First-principles data

Crystal, Space group, System, Method, Remark, Result, measured
hexagonal Mg3GdP2As, P6_3/mmc, -, PBE+U, -, maximum site-projected spin moment 6.880 μB, -
rhombohedral GdGa2AlO6, R3, uniaxial [0001] strain of -0.75%, DFT-PBEsol, -, maximum site-projected spin moment 6.780 μB; ΔE vs. the undeformed cell 0.486 meV per atom; uniaxial tensile stress (negative in compression) -1.683 GPa, -
tetragonal Pb2RuNbO6, P4/mcc, -, DFT (r2SCAN), -, maximum site-projected spin moment 0.798 μB, -
triclinic Sr4Mn2Fe7O17, P1, -, PBE+U, -, maximum site-projected spin moment 4.460 μB, -
cubic SrFe3Ti4O12, Im-3, -, PBE+U, -, maximum site-projected spin moment 3.730 μB, -
orthorhombic MgCo2O3, Cmc2_1, -, DFT-PBE, -, maximum site-projected spin moment 2.587 μB, -
trigonal LiHgFeF6, P-31c, -, PBE+U, -, maximum site-projected spin moment 4.420 μB, -
La2FeRh2Zn, Pnma, -, DFT-PBE, -, maximum site-projected spin moment 2.800 μB, -
rhombohedral MgNi3O4, R-3m, under 3 GPa, DFT-PBEsol, -, maximum site-projected spin moment 1.241 μB, -
orthorhombic CoSO4 (cobalt(II) sulfate), Cmcm, -, DFT-PBE, -, maximum site-projected spin moment 2.488 μB, "ordered moment = 3.3 μB (α, for Co, 4.2 K)"
rhombohedral Cr2FeCoO6, R3, "biaxial ε∥ = +0.5%, (11-20) plane", DFT-PBEsol, -, maximum site-projected spin moment 3.417 μB; ΔE vs. the undeformed cell 0.370 meV per atom; average in-plane stress (tensile positive) 1.347 GPa, -
hexagonal KNiN3O9, P-6c2, -, DFT (r2SCAN), -, maximum site-projected spin moment 1.660 μB, -
hexagonal YFe6GaGe5, P6mm, -, DFT-PBE, -, maximum site-projected spin moment 1.820 μB, -
orthorhombic BaSrNiF6, Aea2, -, DFT (r2SCAN), -, maximum site-projected spin moment 1.750 μB, -
trigonal CaMn2Sb2, P-3m1, under 2 GPa, HSEsol, -, maximum site-projected spin moment 4.263 μB, "CaMn2Sb2 (P-3m1) at ambient pressure: ordered moment = 3.4 μB (for Mn, neutron diffraction)"
trigonal MnWSb2, P-3m1, under 4.5 GPa, LAK, -, maximum site-projected spin moment 3.497 μB, -
Cs4Rb2Mn2O7, P21/c, -, DFT (r2SCAN), -, maximum site-projected spin moment 2.790 μB, -
tetragonal FeGa2Te4, P-42m, under 3 GPa, r²SCAN+rVV10, -, maximum site-projected spin moment 3.258 μB, -
LaVO3, Pm-3m, on the lattice of NdVO3, hybrid DFT (HSE06), doubtful, maximum site-projected spin moment 1.767 μB, "unstrained LaVO3 (distorted perovskite): ordered moment = 1.3 μB (for V, 4.2 K, neutron diffraction)"
monoclinic Rb2MgFe3F12, C2/m, -, DFT (r2SCAN), -, maximum site-projected spin moment 4.210 μB, -
hexagonal Lu2GdFe7Si2, P6_3/mmc, -, PBE+U, -, maximum site-projected spin moment 7.070 μB, -
orthorhombic Cd4MnTe5, Imm2, -, LDA+U, -, maximum site-projected spin moment 4.518 μB, -
hexagonal MoReSe4, P-6m2, -, DFT (LDA), doubtful, maximum site-projected spin moment 0.000 μB, -
hexagonal MnS (manganese(II) sulfide), P6_3/mmc, -, HSEsol, -, maximum site-projected spin moment 4.097 μB, "MnS (α, Fm-3m): ordered moment = 5 μB (for Mn, 4.2 K)"
monoclinic Cr3MnSe4, P2/m, -, hybrid DFT (HSE06), -, maximum site-projected spin moment 4.306 μB, -
CdNiCl4, C2/m, "+2.4% uniaxial strain along [010], other dimensions held", DFT (LDA), -, maximum site-projected spin moment 1.380 μB; ΔE vs. the undeformed cell 3.130 meV per atom; uniaxial tensile stress (negative in compression) 2.010 GPa, -
tetragonal BaMn2As2 (barium manganese arsenide), I4/mmm, "biaxial ε∥ = +1%, (001) plane", LAK, -, maximum site-projected spin moment 3.846 μB, "unstrained BaMn2As2 (ThCr2Si2 type, I4/mmm): ordered moment = 3.9 μB (for Mn)"
tetragonal MnAs2F12, I-42d, -, DFT (r2SCAN), -, maximum site-projected spin moment 4.660 μB, -
tetragonal Sr2HfMnO6, P4/mmm, "uniaxially strained by -3% along [001], zero transverse strain", DFT-PBE, not the ground state, maximum site-projected spin moment 2.701 μB; uniaxial tensile stress (negative in compression) -11.63 GPa, -
orthorhombic AgAuNi2F6, Cmcm, -, DFT (r2SCAN), -, maximum site-projected spin moment 1.740 μB, -
tetragonal LaAgVO4, P4/nmm, -, PBE+U, -, maximum site-projected spin moment 1.000 μB, -
orthorhombic RbV2O5, Pmmn, -, PBE+U, -, maximum site-projected spin moment 0.647 μB, -